Simulation summary

GW (G₀W₀@PBE) run on InScO3 (space group R3c) finished: calculated E_gap = 4.2 eV
PET-OMat-S (machine-learned potential) run on C54 TiSi2 (space group Fddd), +3% biaxial strain in the (001) plane finished: ΔE vs. the undeformed cell = 20.67 meV atom⁻¹, avg. in-plane stress (+ = tension) = 7.394 GPa
PET-OMAD-S (machine-learned potential) run on delta′-Ti2N, (001) in-plane biaxial strain of +1% finished: volume = 12 Å3/atom; vs experimental value: unstrained Ti2N (I41/amd): volume = 12.58 Å³/atom (diffraction)
WC run on Ga2NAs (space group P3m1) finished: DOS within ~0.2 eV of EF = 0.139 states/eV per atom